Simulation summary

CoNi₃Ge₂Si₂ (space group Pm), +1.6% biaxial strain parallel to (010); GGA-PBE; longest distance from Si to its first shell of neighbours: 2.791 Å; strain normal to the (010) plane: -2.482 %
Mo₂S₃Se (space group P3m1), -3% uniaxial strain parallel to [0001]; PBE+D3(BJ); mean transverse strain: 0.170 %
SnZrS₂Se₂, two-dimensional crystal, lattice fixed to that of SnPtS₂Se₂; HSE03; calculated smallest direct gap: 0.784 eV
2H-molybdenum ditelluride, under 1 GPa; rev-vdW-DF2 (remark: without LO-TO splitting); highest zone-center phonon frequency: 287 cm-1; vs experiment: MoTe2 (P63/mmc) at ambient pressure: highest zone-centre phonon = 290 cm⁻¹ (micro-Raman)
cobalt zinc telluride CoZnTe₂ (space group P3m1), ε_biax = +1.5% in the (112̄0) plane, all other strains zero; GGA-PBE; density of states within about 0.2 eV of the Fermi level: 0.591 states/eV per atom; mean Fermi velocity: 2.741 10⁵ m/s; spin polarisation near the Fermi level: -27.23 %; largest spin moment on one atom: 1.780 μB; energy relative to the unstrained cell: 3.663 meV/atom; mean in-plane stress, positive in tension: 1.470 GPa
LiInTe2 (space group R3m), +2% biaxial strain in the (0001) plane; GGA-PBE; mean in-plane stress, positive in tension: 1.082 GPa
tantalum niobium tungsten selenide TaNbW₂Se₈ (space group Pm); PET-OMAD-S (machine-learned potential); shear modulus (Hill average): 68.89 GPa; Young's modulus (Hill average): 163.4 GPa; Poisson's ratio (Hill average): 0.186; longitudinal speed of sound in a polycrystal: 4.485 km/s; transverse speed of sound in a polycrystal: 2.785 km/s; elastic Debye temperature: 337.7 K
TaNbRu5Co (space group Pmm2); PET-OMat-S (machine-learned potential); shear modulus (Hill average): 112.7 GPa; Young's modulus (Hill average): 294.7 GPa
MoReS2Se2 (space group P3m1); PET-OMat-S (machine-learned potential) (remark: doubtful: it includes the strain energy of another functional's geometry); formation energy: -0.47 eV/atom
h-boron nitride (space group P6₃/mmc), -1.5% uniaxial strain parallel to [0001]; LDA; volume: 8.4 Å³/atom; vs experiment: unstrained BN (P63/mmc): volume = 9.04 Å³/atom (diffraction)
Mo₄SeS₇ (space group Cm), ε_biax = +2.25% in the (001) plane, all other strains zero; PBE+D3(BJ); hole mass (harmonic mean over directions): 0.760 m_e; energy relative to the unstrained cell: 7.379 meV/atom; mean in-plane stress, positive in tension: 3.047 GPa
CrFeBr4, sheet; GGA-PBEsol (remark: not the ground state); net magnetic moment: 1.22 μB/atom